Computed values

1. KMn$_4$O$_8$ (Cm): HSE06 computed lowest direct bandgap 2.11 eV
2. YOF (Pbca): HSE06 computed lowest direct bandgap 6.81 eV [measured: YOF (R-3m): band gap 7.2 eV (powder)]
3. Rb$_2$BaHf$_4$Ge$_3$O$_{16}$ (Cm): r2SCANh computed lowest direct bandgap 4.84 eV, theoretical density 4.64 g/cc, energy relative to competing phases 97 meV per atom
4. BaWS4 (I41/a): HSE06 computed lowest direct bandgap 2.40 eV
5. BaC$_2$O$_5$ (Pc): HSE06 computed lowest direct bandgap 7.19 eV, computed band gap including spin-orbit coupling 7.16 eV, theoretical density 3.45 g/cc, energy relative to competing phases 26 meV per atom
6. Bi$_2$FeAlO$_6$ (Pc): r2SCAN+U computed lowest direct bandgap 2.74 eV
7. Y$_2$WO$_6$ (P2$_1$2$_1$2$_1$): HSE06 computed lowest direct bandgap 5.02 eV, theoretical density 6.32 g/cc, energy relative to competing phases -20 meV per atom [measured: Y2WO6 (P21/m): density 6630 kg/m³]
8. MgTe3 (P21/m): HSEsol computed lowest direct bandgap 0.78 eV, theoretical density 5.64 g/cc
9. NiPtO$_3$ (R$\bar{3}$): r2SCAN+U computed lowest direct bandgap 2.36 eV
10. TiGeO4 (P21212): HSE06 computed lowest direct bandgap 3.96 eV, computed band gap including spin-orbit coupling 3.81 eV
11. BaMg2Bi2 (Pnma): HSE06 computed lowest direct bandgap 0.98 eV
12. LiInO$_2$ (Pna2$_1$): HSE06 computed lowest direct bandgap 3.19 eV, computed band gap including spin-orbit coupling 3.18 eV [measured: LiInO2 (tetragonal, I41/amd): band gap 4.0 eV (powder, UV-vis diffuse reflectance)]
13. GeS$_2$ (Pbam): r2SCAN+rVV10 computed lowest direct bandgap 1.47 eV
14. Bi$_2$O$_2$(TeO$_3$) (P1): HSE06 computed lowest direct bandgap 3.16 eV, computed band gap including spin-orbit coupling 3.10 eV [measured: Bi2O2(TeO3) (Aem2): band gap 3.21 eV]
15. ZnGeAs$_2$ (Pna2$_1$): HSE06 computed lowest direct bandgap 1.05 eV, theoretical density 5.24 g/cc, energy relative to competing phases 10 meV per atom [measured: ZnGeAs2 (I-42d): band gap 1.16 eV (thermal gap, extrapolated to 0 K, conductivity); ZnGeAs2 (chalcopyrite, I-42d): density 5.32 g/cm³]
16. w-BAs: HSE06 computed lowest direct bandgap 3.02 eV [measured: BAs (zinc blende, F-43m): smallest direct gap 4.12 eV (300 K, spectroscopic ellipsometry)]
17. SiSe$_2$ (I$\bar{4}$2d): HSE06 computed lowest direct bandgap 3.33 eV, theoretical density 1.95 g/cc, energy relative to competing phases 16 meV per atom [measured: SiSe2 (Ibam): density 3.65 g/cm³]
18. Pb$_2$SnGeTe$_4$ (Cm): HSE06 computed lowest direct bandgap 1.01 eV, theoretical density 7.13 g/cc
19. CaTa$_2$NbON$_5$ (P3$_1$): HSE06 computed lowest direct bandgap 3.01 eV, theoretical density 7.96 g/cc
20. MgSnSb$_2$ (I$\bar{4}$2d): HSE06+D3 computed lowest direct bandgap 1.25 eV, theoretical density 4.88 g/cc, energy relative to competing phases 83 meV per atom
21. Li$_2$BiSbSeS$_3$ (R3m): HSE06 computed lowest direct bandgap 1.58 eV
22. CuTcO$_4$ (Cmcm): r2SCAN+U computed lowest direct bandgap 0.92 eV
23. Ba$_4$Mo$_6$O$_{19}$ (I23): HSE06 computed lowest direct bandgap 1.58 eV
24. SrCaS2 (R-3m): HSE06 computed lowest direct bandgap 4.11 eV, computed band gap including spin-orbit coupling 3.38 eV, theoretical density 3.15 g/cc, energy relative to competing phases 12 meV per atom
25. SnGeSeS (Pmn2$_1$): HSE06 computed lowest direct bandgap 1.65 eV, computed band gap including spin-orbit coupling 1.23 eV
26. LiBaYCd$_3$Sb$_4$ (P2$_1$/m): HSE06 computed lowest direct bandgap 0.52 eV
27. LiVN$_2$ (I$\bar{4}$2d): HSE06 computed lowest direct bandgap 2.68 eV
28. CaTiSiF$_2$ (P3m1): HSE06 computed lowest direct bandgap 1.47 eV
29. LaSmO$_2$Te (P3m1): HSE06 (remark: 4f levels left out) computed lowest direct bandgap 1.98 eV
30. CaLaAs$_2$ (P6$_3$/mmc): HSE06 computed lowest direct bandgap 1.32 eV
31. Rb$_2$AgVSe$_4$ (P4$_2$/nnm): HSE06 computed lowest direct bandgap 1.82 eV, computed band gap including spin-orbit coupling 0.90 eV
32. CuAuAl$_2$Te$_4$ (I$\bar{4}$): HSE06 computed lowest direct bandgap 1.74 eV